{"compound": "BN", "space_group": "F-43m", "system": "+3.6% uniaxial strain along [001]", "method": "DFT-PBEsol", "theoretical band gap [eV]": 3.90, "experimental value": "unstrained BN (cubic, F-43m): band gap = 6.5 eV (300 K)"}
{"compound": "gamma TiAl", "system": "+2% uniaxial strain along [110], other dimensions held", "method": "DFT-r2SCAN", "theoretical band gap [eV]": 0.00, "experimental value": "unstrained TiAl (phase not stated): band gap = 0 eV (metallic, no gap)"}
{"compound": "Mg1 O2 Zn1", "space_group": "R-3m, rhombohedral", "system": "+1.6% uniaxial strain along [1-100]", "method": "DFT-r2SCAN", "theoretical band gap [eV]": 3.25, "experimental value": "Mg0.5Zn0.5O (alloy): band gap = 4.5 eV (film, metastable solid solution)"}
{"compound": "Al1 Ni1 Ru1 Ti1", "space_group": "P4mm, tetragonal", "method": "AM05", "theoretical band gap [eV]": 0.00}
{"compound": "Na3OCl", "space_group": "Pm-3m", "method": "HSE06@PBE", "theoretical band gap [eV]": 3.73}
{"compound": "zinc blende ZnS", "space_group": "F-43m, cubic", "system": "+1.5% uniaxial strain along [111]", "method": "DFT-PBEsol", "theoretical band gap [eV]": 2.01, "experimental value": "unstrained ZnS (zincblende, F-43m): band gap = 3.7 eV (300 K)"}
{"compound": "A15 V3Ge", "system": "on the lattice of V3Si", "method": "WC", "theoretical band gap [eV]": 0.00, "experimental value": "unstrained V3Ge (Pm-3n): band gap = 0 eV (a metal, no gap)"}
{"compound": "Ca1 O1", "system": "+1.5% uniaxial strain along [001]", "method": "DFT-PBEsol", "theoretical band gap [eV]": 3.52, "experimental value": "unstrained Ca1 O1 (NaCl type, Fm-3m): band gap = 7.0 eV (approximate value)"}
{"compound": "Cu2 Hf1 Ta1", "space_group": "P-6m2, hexagonal", "method": "LDA (VWN)", "theoretical band gap [eV]": 0.00}
{"compound": "chalcopyrite NaPN2", "space_group": "I-42d", "system": "+4.5% biaxial strain in the (001) plane, other dimensions held", "method": "DFT-PBEsol", "theoretical band gap [eV]": 4.19}
{"compound": "O3-NaRhO2", "space_group": "R-3m", "system": "-3% biaxial strain in the (0001) plane", "method": "revPBE", "theoretical band gap [eV]": 1.30, "experimental value": "unstrained NaRhO2 (R-3m): band gap = 1.8 eV (298 K, UV-vis diffuse reflectance)"}
{"compound": "Au2 Ba1", "space_group": "P6/mmm, hexagonal", "system": "+1% biaxial strain in the (10-10) plane", "method": "DFT-PBEsol", "theoretical band gap [eV]": 0.00}